Computed values

cubic Ta3Rh (Pm-3n, no. 223) by HSE06 -> cell volume per atom 16.9 A^3/atom
Cs2AgBr (P4/mmm) by PBEsol -> cell volume per atom 39.6 A^3/atom
zinc-blende CdTe (F-43m), +2% uniaxial strain along [001] by Stillinger-Weber (force field) -> cell volume per atom 34.7 A^3/atom; vs experimental value: unstrained CdTe (F-43m): volume 34.01 Å³/atom (diffraction)
trigonal AlB2P3 (P3m1, no. 156), +1.5% uniaxial strain along [0001] by PBEsol -> cell volume per atom 14.3 A^3/atom
MoRu3 (Pmm2) by PBEsol -> cell volume per atom 13.8 A^3/atom
monoclinic CsCoSe2 (C2/m, no. 12) by LDA -> cell volume per atom 22.4 A^3/atom
trigonal MgO (P3m1, no. 156) by PBEsol -> cell volume per atom 11.9 A^3/atom; vs experimental value: MgO (Fm-3m): volume 9.28 Å³/atom (77 K, diffraction)
RbLiMgO2 (C2/m) by r²SCAN -> cell volume per atom 13.9 A^3/atom
gamma-P3N5 by r²SCAN -> cell volume per atom 9.3 A^3/atom; vs experimental value: volume 9.25 Å³/atom (diffraction)
orthorhombic LaLuAg2O2 (Imma, no. 74) by PBEsol -> cell volume per atom 18.8 A^3/atom
chalcopyrite CuGaTe2 (I-42d), -0.75% uniaxial strain along [001] by HSE06 -> cell volume per atom 27.6 A^3/atom
tetragonal Ag2InBS4 (I-4, no. 82), +2% biaxial strain in the (001) plane by rMS-RPBEl -> cell volume per atom 20.9 A^3/atom
trigonal BaNiZnBr6 (P312, no. 149) by PBEsol -> cell volume per atom 29.4 A^3/atom
monoclinic Tl2HfBr6 (C2/m, no. 12) by r²SCAN -> cell volume per atom 33.2 A^3/atom
cubic Au3Zn (Pm-3m, no. 221) by SCAN -> cell volume per atom 16.2 A^3/atom; vs experimental value: Au3Zn (Cmce): volume 16.26 Å³/atom (diffraction)
rhombohedral Ir2Ag3 (R-3m, no. 166) by SevenNet-l3i5 (machine-learned potential) -> cell volume per atom 16.5 A^3/atom
orthorhombic Zr2RuSi2 (Immm, no. 71) by PBEsol -> cell volume per atom 16.4 A^3/atom
monoclinic NaMg2InSeS3 (Cm, no. 8) by HSE06 -> cell volume per atom 25.5 A^3/atom
InGa (P-6m2) by r²SCAN -> cell volume per atom 22.7 A^3/atom
trigonal Ti6Al2O (P-3m1, no. 164) by HSE06 -> cell volume per atom 14.8 A^3/atom
hexagonal TaNb5N6 (P-6m2, no. 187) by MACE-MPA-0 (machine-learned potential) -> cell volume per atom 10.9 A^3/atom
orthorhombic Y2Co3RuP4 (C222, no. 21) by PBEsol -> cell volume per atom 13.8 A^3/atom
tetragonal K5InO2S (P4/mmm, no. 123) by HSE06 -> cell volume per atom 29.4 A^3/atom
monoclinic BaCdSn2Te4 (P2/m, no. 10) by r²SCAN+SOC -> cell volume per atom 34.5 A^3/atom
Hg3Cd2Se5 (R3m) by Stillinger-Weber (force field) -> cell volume per atom 28.0 A^3/atom
orthorhombic TiTaNi2Al4 (Pmm2, no. 25) by optPBE-vdW -> cell volume per atom 14.7 A^3/atom
orthorhombic NaAuS2 (Pmmm, no. 47) by PBEsol -> cell volume per atom 22.4 A^3/atom
cubic La4O (Pm-3m, no. 221) by HISS -> cell volume per atom 29.0 A^3/atom
orthorhombic InS (Pnnm, no. 58), +0.5% biaxial strain in the (100) plane by r²SCAN+rVV10 -> cell volume per atom 23.7 A^3/atom; vs experimental value: unstrained InS (Pnnm): volume 23.29 Å³/atom (diffraction)
Ba2Nb2O7 (C2/m) by r²SCAN -> cell volume per atom 20.4 A^3/atom
triclinic AuSeO3 (P-1, no. 2) by r²SCAN+D3(BJ) -> cell volume per atom 16.4 A^3/atom
tetragonal Mg4La (I4/m, no. 87) by PET-MAD-S 1.6 (machine-learned potential) -> cell volume per atom 26.2 A^3/atom